Computed values

Calculations on MoB (space group I41/amd) (at 4 GPa) with r2SCAN meta-GGA yield a volumetric change of -1.198 %.

Calculations on CuAgCs₂Br₆ (space group I4/mmm) (+2% biaxial strain in the (001) plane) with HSE06 hybrid DFT (remark: doubtful) yield a calculated VBM–CBM gap of 0.46 eV.

With HSE06 hybrid DFT, we obtain for monoclinic yttrium orthoniobate (-0.75% biaxial strain in the (010) plane) a calculated lowest direct band-gap energy E_dir of 5.468 eV, a strain energy of 1.713 meV per atom and an avg. in-plane stress (+ = tension) of -2.738 GPa. Experimentally, unstrained YNbO4 (monoclinic fergusonite, C2/c) has a band gap of 4.56 eV (powder, 300 K, diffuse reflectance).

With r2SCAN meta-GGA, we obtain for Mg3Y2Lu2Co2 (space group C2/m) (C2/m order with 75% unlike pairs) a D_calc of 5.751 g/cc, a mean nearest-neighbour distance of 2.728 Å, an a-axis lattice constant of 16.23 Å, a b-axis lattice constant of 7.340 Å, a c-axis lattice parameter of 7.415 Å and an angle between the a and c axes of the conventional cell of 110.1 °.

With PET-OMat-S (machine-learned potential), we obtain for U₃Si (triuranium silicide) (space group I4/mmm) (started as C2/m) an atomic volume of 19.1 Å³ per atom. In experiments on U3Si (Pm-3m), the volume is 20.52 Å³/atom (diffraction).

With SCAN, we obtain for AlCd₂ (space group Immm) (remark: doubtful: it includes the strain energy of another functional's geometry) an E_form of 0.10 eV atom⁻¹.

Calculations on K2TaCl6 (space group Fm-3m) (-0.5% biaxial strain in the (110) plane) with r2SCAN meta-GGA yield a D_calc of 3.281 g/cc, a mean nearest-neighbour distance of 2.639 Å, a distance from potassium to the closest atom in its first coordination shell of 3.473 Å, a longest K–neighbour distance in the first coordination sphere of 3.502 Å and an ε_⊥ (normal to the (110) plane) of 0.353 %. Experimentally, unstrained K2TaCl6 (phase not stated) has a density of 3.017 g/cm³.

Calculations on MgCaO₄ (space group R-3) (P-1 order with 50% unlike pairs) with MACE-MPA-0 (machine-learned potential) yield an E_form of -1.93 eV atom⁻¹.